MACE-MPA-0 (machine-learned potential) predicts that BaCu$_{4}$As$_{2}$ (Cmmm, No. 65) has a volume of 19.3 Å³ per atom. In the lab, BaCu4As2 (R-3m) shows a volume of 18.09 Å³/atom (diffraction).

r²SCAN gives ZnAlB$_{4}$ (P6/mmm, No. 191) a volume of 8.7 Å³ per atom.

PBEsol predicts that strontium oxide (P6$_{3}$/mmc, No. 194) has a volume of 16.5 Å³ per atom. Experimentally, SrO (Fm-3m) has a volume of 14.99 Å³/atom (diffraction).

r²SCAN predicts that Zr3Si (I4/mmm) has a volume of 20.3 Å³ per atom.

HSE06 gives Pb$_{2}$Sn$_{2}$CdTe$_{5}$ (P3m1, No. 156) a volume of 34.4 Å³ per atom.

PBEsol gives Ta$_{2}$TiGeSi$_{5}$ (C2, No. 5) a volume of 14.4 Å³ per atom.

PET-OMAD-S (machine-learned potential) predicts that Au$_{2}$ZnSiTe$_{4}$ (I$\bar{4}$, No. 82) has a volume of 28.8 Å³ per atom.

optB86b-vdW gives indium(I) selenide (P$\bar{3}$m1, No. 164) (-0.5% (11$\bar{2}$0) biaxial strain) a volume of 27.5 Å³ per atom.

r²SCAN gives Zn$_{5}$NiV$_{4}$O$_{16}$ (C2/m, No. 12) a volume of 11.0 Å³ per atom.

r²SCAN gives Sr$_{2}$CaRuSe$_{6}$ (I4/m, No. 87) a volume of 26.0 Å³ per atom.

r²SCAN predicts that HfVP (P$\bar{6}$2m, No. 189) (remark: doubtful) has a volume of 15.1 Å³ per atom.

PET-MAD-S 1.6 (machine-learned potential) predicts that ordered AlP$_{0.8}$As$_{0.2}$ (Imm2, No. 44) (pressurized to 4 GPa) has a volume of 20.0 Å³ per atom.

LDA gives BaLuO$_{6}$Br (P312, No. 149) a volume of 15.0 Å³ per atom.

AM05 gives alpha-cristobalite germanium dioxide (P4$_{1}$2$_{1}$2, No. 92) a volume of 15.6 Å³ per atom. Measurements on GeO2 (P42/mnm) find a volume of 9.26 Å³/atom (diffraction).

r²SCAN predicts that Ca$_{2}$HgZnSe$_{4}$ (R3m, No. 160) has a volume of 30.3 Å³ per atom.

PET-MAD-S 1.6 (machine-learned potential) gives BaZnOTe (P3m1, No. 156) a volume of 25.3 Å³ per atom.